DFT results

HSE06 gives tetragonal Sn4Au3Ba2As [P-4m2, no. 115] a volume of 26.6 Å³ per atom.

rev-vdW-DF2 gives orthorhombic silicon diselenide ((001)-plane biaxial strain: +1.5%) (remark: without LO-TO splitting) a top optical phonon of 485 cm⁻¹. In experiments on unstrained SiSe2 (bulk chain structure of edge-sharing tetrahedra, Ibam), the highest zone-centre phonon is 515 cm⁻¹ (Raman).

GGA-PBEsol predicts that orthorhombic Rh5Hf [Cmmm, no. 65] ((001)-plane biaxial strain: -0.5%) has a volume of 14.3 Å³ per atom.

rev-vdW-DF2 gives monoclinic PbSnPd6Cd4 [C2/m, no. 12] a density of states within about 0.4 eV of the Fermi level of 0.397 states/eV per atom.